Calculated properties

Crystal  Symmetry  System  Theory  Remark  Result  measured
Li5Ni7O12  P1  -  r2SCAN  the magnetic order is undecided  maximum atomic magnetic moment μ_max 1.51 μB; net magnetization 0.17 T; magnitude of the spin polarization at the Fermi level 61 %; lowest energy among non-FM spin configurations, referenced to FM -3 meV per magnetic atom  -
α-stannous selenide  Pnma  -  optB86b-vdW  -  mass per unit volume 6.08 g/cm³; energy relative to competing phases -91 meV per atom  density 6.18 g/cm³ (theoretical (fully dense) density)
scandium digermanate  P-1  -  HSE06  -  computed E_g (direct) 5.89 eV  -
Sm3GaS6  Pnnm  -  HSE06  4f levels left out  computed E_g (direct) 1.58 eV; computed energy gap including spin-orbit interaction 1.53 eV  -
LuGaO3  P63cm  -  G0W0 from r²SCAN  -  computed G₀W₀ gap 5.25 eV  -
Al4GeSb2Te  I-42m  -  HSE06  -  computed E_g (direct) 1.58 eV; computed energy gap including spin-orbit interaction 1.38 eV  -
LaRhTeO6  P-31c  -  HSE06  -  computed E_gap 4.19 eV  -
GdV2O4  I41/amd  -  r²SCAN (on a learned potential's structures, which DFT didn't relax again where its forces were small, with any size correction from that potential's own relaxations)  -  interstitial Cu migration barrier along the lowest-energy path 0.354 eV  -
Ni3Si2  Cmcm  compare: mixture  RPBE  -  RPBE band gap 0.00 eV  -
K2ZnGe2O6  C2221  -  r²SCAN+rVV10  -  ΔH_f -1.94 eV per atom  -
(11-20) SrPt3Cu2 surface  P6/mmm  -  r2SCAN  -  surface energy γ 1.60 J/m2  -
Hf3TiN4  R-3m  anion: N  r2SCAN  -  hydrolysis reaction energy ΔE for NH3 generation -1.79 eV per H₂O  -
Hf2Ti3N4  P-3m1  -  r²SCAN+rVV10  -  computed E_gap 0.00 eV  -
HfZrN2  R-3m  neutral missing N atom (v_N)  r2SCAN  -  total magnetic moment change ΔM upon vacancy formation 0.00 μB  -
zincblende magnesium monosulfide  -  -  r2SCAN  -  V/N 22.7 Å³ per atom  MgS (Fm-3m): volume 17.61 Å³/atom (diffraction)
Th2Ge  I4/mcm  -  r²SCAN+rVV10  -  magnetic moment per atom 0.00 μB per atom  -
Co7Ge8NbTe8  P1  -  r2SCAN  -  mass per unit volume 7.89 g/cm³; energy relative to competing phases 126 meV per atom; cohesive energy (E_coh) 3.77 eV per atom  -
Ti2Sn3O10  Cmm2  Zn at the Sn position (Zn_Sn)  the study of a defect (r²SCAN, against HSE06's band edges, with one trapped carrier's self-interaction removed)  -  defect formation energy E_f (E_F at midgap, most favorable chemical potentials) 1.19 eV  -
Zr2V2C3  Pm  -  r2SCAN  -  mass per unit volume 6.18 g/cm³; energy relative to competing phases 181 meV per atom; cohesive energy (E_coh) 6.86 eV per atom; N(E_F) 0.36 per eV per atom  -
YZr4N6  Cmcm  -  r2SCAN  -  E_surf for the lowest-energy termination of the most easily formed face in the N-rich limit 1.33 J/m2; WF of the most easily formed facet in its most stable termination at the nitrogen-rich chemical potential limit 3.67 eV  -
(210) Hf2In4Ga surface  P4/mbm  -  r2SCAN  -  surface energy γ 1.23 J/m2  -
Y16CuW7O48  P1  -  HSE06  -  computed E_gap 1.98 eV  -
B2 cobalt monoaluminide  -  -  r2SCAN  -  magnetic moment per atom 0.00 μB per atom  -
TiSnO4  Cmmm  -  the study of doping limits (r²SCAN+rVV10, against HSE06's band edges)  -  n-type dopability limit below the conduction-band minimum (CBM) -0.36 eV; p-type doping limit relative to the valence band maximum 1.09 eV  -